First-principles data

formula, space group, system, functional, remark, result, experiment
BaMoO3, P63/mmc, -, r2SCAN meta-GGA, -, unit-cell edge length a 5.850 Å; c-axis lattice parameter 9.310 Å, -
orthorhombic KNbO3, -, "substitutional Si on the O site (6-fold site), 1 in 18", r2SCAN meta-GGA, -, unit-cell edge length a 3.952 Å; b 5.971 Å; c-axis lattice parameter 5.968 Å; mean distance between the dopant and the closest atom 2.469 Å; relative change in mean atomic volume 7.908 %, -
Ga4B4P5TeSb2, P1, far pair, r2SCAN meta-GGA, -, unit-cell edge length a 7.502 Å; b 8.376 Å; c-axis lattice parameter 9.736 Å; shortest Te–Te distance 5.091 Å, -
Ag1 Co2 Ni1, I4/mmm, "substitutional Li on the Ag site, 1 in 9", r2SCAN meta-GGA, -, "unit-cell edge length a 3.556 Å; c-axis lattice parameter 7.757 Å; doped-site bond distance d_avg, averaged over the 12 nearest neighbours 2.533 Å; relative change in mean atomic volume -1.384 %", -
Fe2Co2Al, R-3m, -, r2SCAN meta-GGA, -, unit-cell edge length a 4.004 Å; c-axis lattice parameter 12.52 Å; mass density 7.353 g cm⁻³; ⟨dNN⟩ 2.428 Å; smallest interatomic separation 2.418 Å, -
Au1 N1 Rh1 Sr2, P4/mmm, -, r2SCAN meta-GGA, -, unit-cell edge length a 5.375 Å; c-axis lattice parameter 3.788 Å, -
FePtCu2, I-4m2, -, r2SCAN meta-GGA, -, unit-cell edge length a 3.759 Å; c-axis lattice parameter 7.240 Å; mass density 12.27 g cm⁻³; ⟨dNN⟩ 2.609 Å; smallest interatomic separation 2.609 Å, -
As4 Ga7 Hg1 P4, P1, middle pair, r2SCAN meta-GGA, -, unit-cell edge length a 9.632 Å; b 9.689 Å; c-axis lattice parameter 9.612 Å; shortest Hg–Hg distance 4.014 Å, -
Cs3MoO3F3, R3, -, HSE06 hybrid DFT, -, unit-cell edge length a 6.781 Å; c-axis lattice parameter 16.57 Å, -
Ni2 Pt7, P-31m, "substitutional Co on the Ni site, 1 in 6", r2SCAN meta-GGA, -, "unit-cell edge length a 4.758 Å; c-axis lattice parameter 6.686 Å; doped-site bond distance d_avg, averaged over the 12 nearest neighbours 2.704 Å; relative change in mean atomic volume 0.047 %", -
Cu2HgSnTe4, I-42m, "Na substituting for Sn, 1 in 4", r2SCAN meta-GGA, -, "unit-cell edge length a 6.227 Å; c-axis lattice parameter 12.50 Å; doped-site bond distance d_avg, averaged over the 4 nearest neighbours 2.915 Å; relative change in mean atomic volume -0.007 %", -
Ca1 Pd5 Si2 Y1, P4/mmm, "substitutional La on the Y site, 1 in 4", r2SCAN meta-GGA, -, "unit-cell edge length a 4.195 Å; c-axis lattice parameter 8.834 Å; doped-site bond distance d_avg, averaged over the 16 nearest neighbours 3.198 Å; relative change in mean atomic volume 1.115 %", -
Cr2 N5 Ti1 W2, P3m1, -, DFT (PBEsol), -, unit-cell edge length a 2.795 Å; c-axis lattice parameter 13.49 Å, -
Ge1 Si1, P2_1/m, -, HSE06 hybrid DFT, -, unit-cell edge length a 6.799 Å; b 3.928 Å; c-axis lattice parameter 9.621 Å; mass density 3.905 g cm⁻³; ⟨dNN⟩ 2.388 Å; interaxial angle β in the conventional cell 90.02 deg, -
V4MoPt5, P4/mmm, "Au substituting for Pt (site 2 of 3), 20% Au", r2SCAN meta-GGA, -, "unit-cell edge length a 2.696 Å; c-axis lattice parameter 19.88 Å; doped-site bond distance d_avg, averaged over the 12 nearest neighbours 2.810 Å; relative change in mean atomic volume 1.556 %", -
L12 PtNi3, -, "substitutional Fe on the Ni site, 1 in 24", r2SCAN meta-GGA, -, "unit-cell edge length a 3.627 Å; doped-site bond distance d_avg, averaged over the 12 nearest neighbours 2.565 Å; relative change in mean atomic volume 0.323 %", -
CrMoAs2, Pmc21, -, r2SCAN meta-GGA, -, unit-cell edge length a 3.309 Å; b 6.240 Å; c-axis lattice parameter 5.844 Å; mass density 8.197 g cm⁻³; ⟨dNN⟩ 2.450 Å; smallest interatomic separation 2.412 Å, -
As1 Ga7 P6, R3, -, r2SCAN meta-GGA, -, unit-cell edge length a 10.25 Å; c-axis lattice parameter 9.494 Å, -
beta-Al2TiO5, -, "substitutional S on the O site (next to 2 Al and 1 Ti), 1 in 30", HSE06 hybrid DFT, -, "unit-cell edge length a 3.482 Å; b 9.601 Å; c-axis lattice parameter 10.12 Å; doped-site bond distance d_avg, averaged over the 3 nearest neighbours 2.243 Å; relative change in mean atomic volume 4.591 %", -
Ga1 In3 S1 Se3, Cm, -, rev-vdW-DF2, -, unit-cell edge length a 6.836 Å; b 3.950 Å; c-axis lattice parameter 16.62 Å; mass density 5.103 g cm⁻³; ⟨dNN⟩ 2.596 Å; avg. distance from Se to its 3 NNs 2.610 Å, -
Ti2AlC MAX phase, P6_3/mmc, "substitutional Ru on the Ti site, 1 in 16", r2SCAN meta-GGA, -, "unit-cell edge length a 3.034 Å; c-axis lattice parameter 13.69 Å; doped-site bond distance d_avg, averaged over the 3 nearest neighbours 2.132 Å; relative change in mean atomic volume -1.613 %", -
As7 In8 Sb1, R3, "substitutional N on the As site (site 2 of 3), 1 in 14", r2SCAN meta-GGA, -, "unit-cell edge length a 10.57 Å; c-axis lattice parameter 12.87 Å; doped-site bond distance d_avg, averaged over the 4 nearest neighbours 2.243 Å; relative change in mean atomic volume -3.415 %", -
trirutile Cr2WO6, -, -, r2SCAN meta-GGA, not the ground state, unit-cell edge length a 4.578 Å; c-axis lattice parameter 8.886 Å, "a = 4.579 Å (295 K, synchrotron powder XRD)"
TiNb, Pm-3m, -, r2SCAN meta-GGA, -, unit-cell edge length a 3.260 Å; mass density 6.749 g cm⁻³; ⟨dNN⟩ 2.823 Å; smallest interatomic separation 2.823 Å, -
Ge2 S1 Se7 Sn2, Pm, -, rVV10, -, unit-cell edge length a 6.612 Å; b 3.816 Å; c-axis lattice parameter 11.82 Å, -
Au2 Cu4 Pt3, C2/m, -, r2SCAN meta-GGA, -, unit-cell edge length a 8.296 Å; b 3.928 Å; c-axis lattice parameter 8.081 Å; mass density 16.05 g cm⁻³; ⟨dNN⟩ 2.637 Å; interaxial angle β in the conventional cell 104.3 deg, -
Pt1 Se8 Sn2 Ti1, P1, -, rVV10, -, unit-cell edge length a 3.835 Å; b 6.737 Å; c-axis lattice parameter 12.09 Å, -
Y2Ir2O7, Fd-3m, "F substituting for O (next to 2 Ir), 1 in 28", r2SCAN meta-GGA, -, "unit-cell edge length a 10.17 Å; doped-site bond distance d_avg, averaged over the 2 nearest neighbours 2.105 Å; relative change in mean atomic volume 0.461 %", -
Hf1 Te4 Ti1, P2/m, -, r²SCAN+D3(BJ), -, unit-cell edge length a 6.651 Å; b 3.878 Å; c-axis lattice parameter 6.723 Å, "c = 6.578 Å (X-ray diffraction, on the paper's own axes)"
Hf3Zr2C4N, R-3m, -, r2SCAN meta-GGA, -, unit-cell edge length a 3.288 Å; c-axis lattice parameter 40.17 Å, -
BeY3CrS7, P63, "Br substituting for S (site 2 of 3), 1 in 14", r2SCAN meta-GGA, not the ground state, "unit-cell edge length a 9.651 Å; c-axis lattice parameter 6.087 Å; doped-site bond distance d_avg, averaged over the 2 nearest neighbours 2.783 Å; relative change in mean atomic volume 2.180 %", -
In6 S1 Se5, P3m1, "substitutional Zn on the In site (site 2 of 6), 1 in 18", r²SCAN+D3(BJ), -, "unit-cell edge length a 4.004 Å; c-axis lattice parameter 24.71 Å; doped-site bond distance d_avg, averaged over the 4 nearest neighbours 2.496 Å; relative change in mean atomic volume -1.392 %", -